Ge₂Sn₂S₃Se [R3m], +2.25% [1-100]/[0001] shear strain / GGA-PBEsol (remark: without LO-TO splitting) / highest optical phonon frequency at Γ 245 cm^-1
Cd₃SnSe₂Te₂ [Fmm2] / DFT-LDA / incompressibility 54 GPa
GdSF [P4/nmm] / GGA-PBEsol / volume per atom 16.3 Å^3/atom [measured: volume = 16.75 Å³/atom (diffraction)]
iridium ruthenium germanide IrRuGe₄ [P4/mmm] / r²SCAN / density of states within about 0.2 eV of the Fermi energy 0.662 states/eV per atom
TiSiO₄ [C222₁] / SevenNet-0+D3(BJ) (machine-learned potential) (remark: without LO-TO splitting) / highest optical phonon frequency at Γ 1126 cm^-1
Bi₄Se₃O₄ [Amm2], -2.4% (010) biaxial strain / HSE / computed E_gap 1.23 eV
B₂PAs [Pmc2₁], +2.4% (001) biaxial strain / HSE / computed smallest direct gap 1.656 eV / elastic strain energy 19.02 meV/atom / mean in-plane stress σ_∥ (positive = tensile) 9.645 GPa
Ga₄As₃Sb [I-42m] / GFN1-xTB (tight binding) / volume per atom 25.3 Å^3/atom
Mn2FeSi [F-43m] / PET-OMat-S (machine-learned potential) (remark: not the ground state) / formation enthalpy -0.38 eV per atom
intermetallic Lu₃HfPd₄ [Cm], -0.8% strain applied along the [001] axis / MGGAC / density of states within about 0.2 eV of the Fermi energy 0.538 states/eV per atom
Ti3Si4 [I4/mmm] / r²SCAN / volume per atom 14.6 Å^3/atom
Zr2AuAg [Pmm2], on the lattice of Zr2AuZn / HSE / density of states within about 0.2 eV of the Fermi energy 0.828 states/eV per atom / mean magnitude of the group velocity on the Fermi surface 3.807 10⁵ m/s
lithium tin iodide Li₂SnI₄ [C2/m] / SCAN / formation enthalpy -1.11 eV per atom
intermetallic BaSr₂CaPd [P4/mmm] / GGA-PBEsol / volume per atom 41.6 Å^3/atom
Fe₄SiGe₃ [Im-3m] / sX-LDA / computed E_gap 0.00 eV
sodium aluminum oxide NaAlO₂ [I-42d] / HSE / computed E_gap 5.84 eV
intermetallic NbNi₅ [Cmmm] / HSE (remark: without LO-TO splitting) / highest optical phonon frequency at Γ 264 cm^-1
scandium indium aluminum nitride ScIn₂AlN₄ [Cmmm] / TASK (remark: doubtful) / hole effective mass (harmonic mean over directions) 0.449 m0
intermetallic VAg₄ [C2/m] / r²SCAN / volume per atom 17.0 Å^3/atom
Sc2ZrPd3 [P4/mmm] / MACE-MPA-0 (machine-learned potential) / G_VRH 28.73 GPa / E_VRH 79.21 GPa / c11 128.7 GPa / c12 86.09 GPa / c13 103.2 GPa / c33 149.3 GPa
lithium silver bismuth chloride LiAg₂BiCl₆ [R3] / r²SCAN / a-axis lattice constant 6.831 angstrom / lattice parameter c 18.16 angstrom / theoretical density 4.373 g/cm3 / mean nearest-neighbour (NN) spacing 2.616 angstrom
Al₅P₂As₂Sb [Imm2], P = 2 GPa / GGA-PBEsol / computed E_gap 0.77 eV
potassium sodium thorium sulfide K₂Na₂ThS₄ [C2/m] / r²SCAN (remark: without LO-TO splitting) / highest optical phonon frequency at Γ 295 cm^-1
MnOsAl [P4/nmm], -1% uniaxial strain along [100] / r²SCAN (remark: without LO-TO splitting) / highest optical phonon frequency at Γ 392 cm^-1
zirconium sulfide Zr₂S [P6₃/mmc] / GGA-PBEsol / volume per atom 19.7 Å^3/atom
strontium iron copper oxide Sr₂FeCuO₆ [R-3] / MACE-MPA-0 (machine-learned potential) (remark: doubtful) / volume per atom 12.0 Å^3/atom
iridium tungsten oxide IrWO₄ [I4₁md] / GGA-PBEsol / spin polarization around the Fermi energy 31.19 % / G_VRH 80.51 GPa / E_VRH 220.1 GPa / c11 492.5 GPa / c12 41.73 GPa / c13 255.2 GPa
Cs₂SrZn₂Se₃S [Cm] / OFR2 / computed E_gap 1.93 eV
Ti2Pt [I4/mmm] / rMS-RPBEl / density of states within about 0.2 eV of the Fermi energy 0.554 states/eV per atom / mean magnitude of the group velocity on the Fermi surface 5.084 10⁵ m/s
Sr2GeO4 [P21/m] / GGA-PBEsol / volume per atom 15.5 Å^3/atom
sodium copper carbide NaCuC₂ [P4/mmm], -1% (110) biaxial strain / HSE / computed smallest direct gap 2.095 eV
molybdenum vanadium tantalum carbide MoV₂TaC₄ [R3m] / HISS / volume per atom 9.5 Å^3/atom